Calculated properties

| formula | space group | theory | remark | result | measured |
|---|---|---|---|---|---|
| Sr2Mn2O5 | Pbam | r2SCANh | - | max. atomic moment 3.13 μB; magnetization 0.00 T; energy advantage of parallel spin alignment over the best alternative arrangement -78 meV per magnetic atom | ordered moment = 3.44 μB (for Mn, at 20 K, by neutron diffraction, on a powder) |
| full-Heusler Fe2VSi | - | r²SCAN | - | max. atomic moment 1.45 μB; magnetization 0.00 T; abs((N_↑ − N_↓)/(N_↑ + N_↓)) at EF 0.0 % | - |
| MgCoGe | P4/nmm | r²SCAN | the magnetic order is undecided | max. atomic moment 0.42 μB; magnetization 0.00 T; abs((N_↑ − N_↓)/(N_↑ + N_↓)) at EF 0.0 %; energy advantage of parallel spin alignment over the best alternative arrangement -1 meV per magnetic atom | - |
| CsPd3Te2 | R-3m | r2SCAN+rVV10 | the magnetic order is undecided | max. atomic moment 0.05 μB; magnetization 0.01 T; abs((N_↑ − N_↓)/(N_↑ + N_↓)) at EF 3 %; energy advantage of parallel spin alignment over the best alternative arrangement 0.6 meV per magnetic atom | - |
| Ra3CoScO6 | Pc | r²SCAN | - | max. atomic moment 2.53 μB; magnetization 0.00 T; energy advantage of parallel spin alignment over the best alternative arrangement -129 meV per magnetic atom | - |
| Zr3Mn3BeAs2 | P-62m | r²SCAN | - | max. atomic moment 3.22 μB; magnetization 0.61 T; abs((N_↑ − N_↓)/(N_↑ + N_↓)) at EF 42 %; energy advantage of parallel spin alignment over the best alternative arrangement 97.2 meV per magnetic atom | - |
| EuTl2Sb2 | P-3m1 | r²SCAN | the magnetic order is undecided | max. atomic moment 6.91 μB; magnetization 0.49 T; abs((N_↑ − N_↓)/(N_↑ + N_↓)) at EF 27 %; energy advantage of parallel spin alignment over the best alternative arrangement 3 meV per magnetic atom | - |
| VRh | Cmmm | r²SCAN | the magnetic order is undecided | max. atomic moment 0.52 μB; magnetization 0.00 T; abs((N_↑ − N_↓)/(N_↑ + N_↓)) at EF 0.0 %; energy advantage of parallel spin alignment over the best alternative arrangement -4 meV per magnetic atom | - |
| CeRuC2 | Amm2 | r2SCANh | - | max. atomic moment 0.84 μB; magnetization 0.00 T | - |
| GdAl | Cmcm | r²SCAN | - | max. atomic moment 7.31 μB; magnetization 0.00 T; abs((N_↑ − N_↓)/(N_↑ + N_↓)) at EF 0.0 %; energy advantage of parallel spin alignment over the best alternative arrangement -27 meV per magnetic atom | - |
| La2IrGe2 | Cmcm | r2SCAN+rVV10 | - | max. atomic moment 0.16 μB; magnetization 0.00 T; abs((N_↑ − N_↓)/(N_↑ + N_↓)) at EF 0.0 %; energy advantage of parallel spin alignment over the best alternative arrangement -5.9 meV per magnetic atom | - |
| TbTc2Si2 | I4/mmm | r²SCAN | 4f moments left out; the magnetic order is undecided | max. atomic moment 0.21 μB; magnetization 0.07 T; abs((N_↑ − N_↓)/(N_↑ + N_↓)) at EF 20 %; energy advantage of parallel spin alignment over the best alternative arrangement 1 meV per magnetic atom | - |
| Y2Ni2I | P-6m2 | r2SCAN+rVV10 | the magnetic order is undecided | max. atomic moment 0.38 μB; magnetization 0.06 T; abs((N_↑ − N_↓)/(N_↑ + N_↓)) at EF 44 %; energy advantage of parallel spin alignment over the best alternative arrangement 0.0 meV per magnetic atom | - |
| TiPt5P | P4/mmm | r²SCAN | the magnetic order is undecided | max. atomic moment 0.28 μB; magnetization 0.00 T; abs((N_↑ − N_↓)/(N_↑ + N_↓)) at EF 0.0 %; energy advantage of parallel spin alignment over the best alternative arrangement -3 meV per magnetic atom | - |
| L12 CrCo3 | - | GGA-PBE | - | max. atomic moment 1.80 μB; magnetization 0.23 T; abs((N_↑ − N_↓)/(N_↑ + N_↓)) at EF 88 % | - |
| GdIBrCl | C2/m | r2SCAN+rVV10 | the magnetic order is undecided | max. atomic moment 6.99 μB; magnetization 0.69 T; energy advantage of parallel spin alignment over the best alternative arrangement 0.0 meV per magnetic atom | - |